Simulation summary

formula	space group	system	functional	computed VBM–CBM gap [eV]	expt.
2H-MoSSe	P6₃mc, #186	ultrathin sheet, 2-layer slab	SCAN	0.8	MoSSe (Janus 1H monolayer, P3m1): optical gap 1.75 eV (monolayer, 77 K, photoluminescence)
(10-10)-oriented Mg₃Y₃Zn₂Al surface	P-62m, #189	13.1 Å thick film	HISS	0.0	-
AlBAs₂	P-4m2, #115	-	GGA-PBEsol	0.4	-
(110)-oriented Hf₃Nb₂C₃N₂ surface	I4/mmm, #139	9.0 Å thick film	HSEsol	0.0	-